PBEsol gives Ge2HfO8Si (C2, no. 5) an E_f of -2.37 eV per atom.
TPSS predicts that rock-salt hafnium monocarbide (ε_[001] = +1%, uniaxial) has a theoretical band gap of 0.00 eV.
rigid-ion Morse (force field) gives GeSi3O8 (C2/m) (+2% biaxial strain in the (100) plane) a V/N of 8.8 A^3/atom.
rev-vdW-DF2 predicts that NbTaTe8W2 (P-6m2, no. 187) has an E_f of -0.18 eV per atom.
LDA gives SRO (SrRuO3) (I4/mcm, no. 140) an average DOS within approximately ±0.2 eV of the Fermi level of 0.806 states/eV per atom, a spin polarization near EF of -11.41 % and a largest local magnetic moment (spin contribution) of 0.594 μB. Experiment gives SrRuO3 (Pnma) an ordered moment of 1.4 μB (for Ru, neutron powder diffraction).
r²SCAN+rVV10 gives Br2GeI2Sn (R3m, no. 160) a theoretical Eg (direct) of 1.976 eV.
LDA gives 10H-zinc sulphide (P6_3mc, no. 186) a directionally averaged hole effective mass (harmonic mean) of 0.349 m0. In experiments on ZnS (wurtzite, P63mc), the hole mass is 0.6 m_e.
PBE gives GeIn2O7Si (Cm, no. 8) (under biaxial strain of +3% in the (001) plane, other dimensions fixed) a theoretical band gap of 1.70 eV.
r2SCAN gives P2SSeTh2 (P2_1/m, no. 11) (under an applied pressure of 2 GPa) a lattice parameter a of 8.069 Å, a lattice parameter b of 4.005 Å, a c of 8.228 Å, a ρ of 7.957 g/cm3, a ⟨dNN⟩ of 2.845 Å and a d_min(P–first shell) of 2.616 Å.
rVV10 predicts that TaWSe3Te (P3m1) has a lattice parameter a of 3.486 Å, a c of 13.32 Å, a ρ of 8.641 g/cm3 and a ⟨dNN⟩ of 2.639 Å.
rev-vdW-DF2 gives ordered Sn0.5Ge0.5O (P4/nmm, no. 129) a me* of 0.29 m0.
LDA predicts that 3R-tungsten disulphide (R3m, no. 160) (under an applied pressure of 1.5 GPa) (remark: without LO-TO splitting) has a highest Γ-point phonon frequency of 439 1/cm. When WS2 (P63/mmc) is measured, the highest zone-centre phonon is 438 cm⁻¹ (at 300 K, by infrared reflectance, on a pressed pellet).
LDA predicts that Mo2S3Te5W2 (Pm, no. 6) (ε_[100] = -1.5%, uniaxial) has a theoretical Eg (direct) of 0.956 eV.
PBE gives AgAs2CuS2 (Pmn2_1, no. 31) an average DOS within approximately ±0.4 eV of the Fermi level of 0.095 states/eV per atom.
PBE predicts that C2TaV (P3m1, no. 156) has a V/N of 12.6 A^3/atom.
PBE gives CoF4Pd (Cmmm, no. 65) a V/N of 13.3 A^3/atom.
LDA predicts that AlInO3 (R3c, no. 161) (ε_[11-20] = -1.5%, uniaxial) (remark: without LO-TO splitting) has a highest Γ-point phonon frequency of 701 1/cm.
PET-MAD-S 1.6 (machine-learned potential) gives delta-molybdenum mononitride (P6_3mc, no. 186) (ε_[0001] = +1.5%, uniaxial) a strain energy Es of 2.642 meV atom⁻¹ and an applied uniaxial stress (σ > 0 for tension) of 5.833 GPa.
PBEsol predicts that silver ferrite (AgFeO2) (R-3m, no. 166) has an average DOS within approximately ±0.2 eV of the Fermi level of 0.849 states/eV per atom, a mean Fermi velocity ⟨vF⟩ of 1.219 10⁵ m/s, a spin polarization near EF of -89.04 % and a largest local magnetic moment (spin contribution) of 1.054 μB.
PET-OMat-S (machine-learned potential) predicts that Co3IrRu3 (P3m1, no. 156) (ε_[0001] = -1%, uniaxial) has a strain energy Es of 1.532 meV atom⁻¹ and an applied uniaxial stress (σ > 0 for tension) of -3.842 GPa.
PBEsol predicts that Pb2ZrSnO6 (P4/mmm) has a V/N of 13.9 A^3/atom.
PBE predicts that BaAg4La (F-43m) (on the lattice of BaMg4La) has an average DOS within approximately ±0.2 eV of the Fermi level of 0.906 states/eV per atom.
PBEsol predicts that scandia (Sc2O3) (C2/m, no. 12) has a theoretical Eg (direct) of 3.901 eV. Experimentally, Sc2O3 (Ia-3) has a band gap of 6.3 eV.
PBE gives Al2GaP3 (P3m1, no. 156) a theoretical band gap of 1.62 eV.
rev-vdW-DF2 predicts that GeSc4Te7 (P-3m1, no. 164) has a theoretical Eg (direct) of 0.999 eV.
PBE predicts that ordered Sn0.1875Si0.3125Ge0.5 (Cm, no. 8) (ordered, space group Cm, 54% unlike pairs) has a configurational energy relative to the ordered Cm structure containing 50% unlike pairs of -2.779 meV atom⁻¹.
PBEsol predicts that Mn3Ni2Si (Fd-3m, no. 227) (under biaxial strain of +1.5% in the (001) plane, other dimensions fixed) has a magnetization M of 1.83 Bohr magnetons per atom.
BLYP predicts that Al3As2Ga3Sb4 (Pmm2, no. 25) has a V/N of 29.9 A^3/atom.
PBEsol gives ScMo2Cr (P2/m) (+1% biaxial strain in the (100) plane) a maximum distance from Cr to its first-shell neighbors of 2.744 Å and a relative change in the (100) interplanar spacing of -1.115 %.
rigid-ion Morse (force field) predicts that BaO6SrZr2 (P4/mmm, no. 123) (remark: without LO-TO splitting) has a highest Γ-point phonon frequency of 897 1/cm.
r2SCAN predicts that C4NbTa2Ti (P2/m, no. 10) ((001)-plane biaxial strain: +0.75%) has a V/N of 11.1 A^3/atom.
PBEsol predicts that NaRu3Si2 (P6/mmm, no. 191) has a magnetization M of 0.24 Bohr magnetons per atom.